Simulation summary

PBE0@PBE gives ordered Mg0.5Cd0.5S (space group P3m1) (+3% strain along the [0001] axis, no transverse cell relaxation) a theoretical smallest direct gap of 3.534 eV.

PBE+D3(BJ) gives Na2HgO2 (space group I4/mmm) ((001) in-plane biaxial strain of -4.5%) a theoretical smallest direct gap of 1.608 eV.

DFT (PBEsol) predicts that ScInN2 (space group P4/mmm) has a bulk modulus of 195 GPa.

DFT (PBEsol) gives ordered Ge0.5Si0.5C (space group R3m) (remark: doubtful: the gap is so narrow that the bands may be inverted) a mean electron effective mass of 0.29 m_e.

PET-OMAD-S (machine-learned potential) gives zinc-blende HgSe (space group F-43m) a volume of 29 Å³/atom. In the lab, it shows a volume of 27.98 Å³/atom (diffraction).

DFT (PBEsol) gives zinc-blende AlP (-2% uniaxial deformation along [001]) (remark: doubtful: the result may have an error that comes from the set-up or the analysis) a mean electron effective mass of 0.34 m_e.

WC gives 3C-GaP (at a pressure of 2 GPa) a mean electron effective mass of 0.31 m_e. In the lab, GaP (zincblende, F-43m) at ambient pressure shows an electron mass of 0.35 m_e.

PBE+D3(BJ) predicts that wurtzite BeTe has a hole mass (harmonic mean over directions) of 0.350 m_e.

DFT (PBEsol) predicts that cubic BaCl2 (space group Fm-3m) has a lattice constant a of 7.223 Å, a density of 3.670 g/cm³, a mean distance to the nearest neighbour of 3.128 Å and a mean distance from Cl to its 4 nearest neighbours of 3.128 Å. In experiments on BaCl2 (Fm-3m), a = 7.6 Å (cubic high-temperature, above 920 C). In experiments on BaCl2 (Pnma), the density is 3.89 g/cm³ (298 K).

GFN1-xTB (tight binding) gives 6H-SiC (P63mc configuration 2 prior to optimization) a theoretical smallest direct gap of 2.961 eV. Experimentally, SiC (cubic, F-43m) has a smallest direct gap of 6.0 eV (300 K).

DFT (PBEsol) gives AlSb (space group F-43m) a lattice constant a of 6.155 Å, a density of 4.236 g/cm³, a mean distance to the nearest neighbour of 2.665 Å, a shortest distance from Sb to its first shell of neighbours of 2.665 Å and a longest distance from Sb to its first shell of neighbours of 2.665 Å. Measurements on it find a = 6.136 Å (sphalerite, 298 K) and a density of 4.18 g/cm³ (solid at its melting point).

DFT (PBEsol) gives ordered Sc0.25Ga0.25Al0.5N (space group P4mm) (-1% uniaxial deformation along [001]) a volume of 9 Å³/atom.